(11-20) In5P3Sb2 surface (R3m, rhombohedral), d_slab = 4.3 Å | PBE0 | theoretical minimum direct energy gap: 2.899 eV
(1 1 0) AgCd surface (Pm-3m, cubic), d_slab = 11.7 Å | WC | electron work function: 4.53 eV
CoTe2 (P-3m1, trigonal), 2D sheet, number of layers: 1 | LDA | electronic density of states near the Fermi level (within about 0.2 eV): 0.646 states/eV per atom
MnP-type NiSi (Pnma), (001) surface, 8.3 Å film | PBEsol | electron work function: 4.47 eV [measured: NiSi (Pnma): work function = 4.82 eV]
AgNaSc2Te4 (P4/mmm, tetragonal) | PBE | electronic density of states near the Fermi level (within about 0.4 eV): 0.309 states/eV per atom
CMgNi3 (Pm-3m, cubic), neutral nickel antisite on the magnesium site (Ni_Mg), 35-atom cell, μi = μi(pure element) | PBE | E_f: 1.64 eV
CdO, (110) film, about 9 Å thick, with Mg for the outermost Cd | PBEsol | valence band maximum below the vacuum level: 5.38 eV
CaMg4O5 (R-3m), P substituting for O (site 2 of 3), 20% P | PBEsol | unit cell dimension a: 3.135 Å | lattice parameter c: 41.08 Å | doped-site bond distance d_avg, averaged over the 6 nearest neighbours: 2.572 Å | change in average atomic volume: 14.82 %
Au2PbP2 (Cmcm), neutral Au vacancy (3-fold site), 30-atom cell | PBEsol | electronic density of states near the Fermi level (within about 0.4 eV): 0.315 states/eV per atom
Br2CsK, (11-20)-cut slab, approximately 7 Å thick | PBE0@PBE | theoretical minimum direct energy gap: 5.719 eV
Al4In4N12ScY3 (P3m1, trigonal), neutral nitrogen vacancy defect (Vac_N) (site 1 of 6), 24-atom cell, μi = μi(pure element) | PBE (remark: doubtful: it includes the strain energy of another functional's geometry) | E_f: 3.69 eV
AuSn4 (Ccce, orthorhombic) | PBE+D3 (remark: doubtful: it includes the strain energy of another functional's geometry) | ΔEf: -0.06 eV/atom [measured: AuSn4 (Aea2): formation enthalpy = -39.5 kJ/mol (by solution calorimetry)]